First-principles data

Task: estimate the r2SCAN+rVV10 result for Ni<sub>2</sub>Si<sub>2</sub>Ti (space group I4/mmm) (remark: the magnetic order is undecided).
Answer: magnetic moment 0.1 μB/atom

Task: estimate the PBE result for Ag<sub>2</sub>Cs<sub>4</sub>NiO<sub>2</sub> (space group I4/mmm).
Answer: magnetic moment 0.0 μB/atom

Task: estimate the r2SCAN result for CuPd<sub>2</sub>Sn (space group Fm-3m).
Answer: magnetic moment 0.0 μB/atom

Task: estimate the r2SCAN result for B<sub>2</sub>CaO<sub>6</sub>Sn (space group P-31c).
Answer: magnetic moment 0.0 μB/atom

Q: What does r2SCAN give for C<sub>2</sub>MgN<sub>2</sub>Ni (space group R-3m) (remark: the magnetic order is undecided)?
A: The magnetic moment is 0.0 μB/atom.

Task: estimate the r2SCAN result for HfSi<sub>4</sub>Zr (space group Amm2).
Answer: magnetic moment 0.0 μB/atom

Q: What does PBE give for HfScSi (space group Pnma)?
A: The magnetic moment is 0.0 μB/atom.

Task: estimate the r2SCAN result for Cu<sub>2</sub>IrRhZn<sub>4</sub> (space group P4/mmm).
Answer: magnetic moment 0.0 μB/atom

Task: estimate the r2SCAN result for gadolinium nickel borocarbide (space group I4/mmm).
Answer: magnetic moment 1.2 μB/atom
When GdNi2B2C (I4/mmm) is measured, the saturation moment per atom is 1.2 μB (single crystal, in a saturating field, 1.5 K, extraction magnetometry).

Task: estimate the r2SCAN result for Sr3Hg2Tl (space group P4/mmm).
Answer: magnetic moment 0.0 μB/atom

Task: estimate the HSEsol result for rock-salt silver bromide.
Answer: magnetic moment 0.0 μB/atom

Task: estimate the PBE result for BMgNaO<sub>3</sub> (space group C2/c).
Answer: magnetic moment 0.0 μB/atom

Task: estimate the r2SCAN+U result for Cs2SrCeI6 (space group C2/m) (remark: the magnetic order is undecided).
Answer: magnetic moment 0.2 μB/atom

Task: estimate the r2SCAN+U result for lithium iron(III) oxide (space group Pnma).
Answer: magnetic moment 0.0 μB/atom

Task: estimate the r2SCAN result for Ga<sub>2</sub>La<sub>2</sub>Zn<sub>15</sub> (space group R-3m).
Answer: magnetic moment 0.0 μB/atom

Task: estimate the r2SCAN result for CoMnRuSb (space group F-43m).
Answer: magnetic moment 1.3 μB/atom

Task: estimate the r2SCAN result for Cr<sub>2</sub>O<sub>5</sub>Ti (space group C2/c).
Answer: magnetic moment 0.0 μB/atom

Q: What does PBE give for BrClHo<sub>2</sub>O<sub>2</sub> (space group Pmma) (remark: 4f moments left out)?
A: The magnetic moment is 0.0 μB/atom.

Q: What does PBE give for AlCuI<sub>4</sub> (space group I-4)?
A: The magnetic moment is 0.0 μB/atom.

Q: What does r2SCAN+U give for Sr4Fe3ReO12 (space group Im-3m)?
A: The magnetic moment is 0.0 μB/atom.

Q: What does r2SCAN+rVV10 give for Pb3SiO5 (space group R3)?
A: The magnetic moment is 0.0 μB/atom.

Q: What does PBE give for Mn2NCl (space group R-3m)?
A: The magnetic moment is 0.0 μB/atom.

Q: What does r2SCAN give for ErRhSi (space group Pnma) (remark: 4f moments left out)?
A: The magnetic moment is 0.0 μB/atom.

Task: estimate the r2SCAN+U result for vanadium monoxide (space group P4<sub>2</sub>/mmc).
Answer: magnetic moment 0.0 μB/atom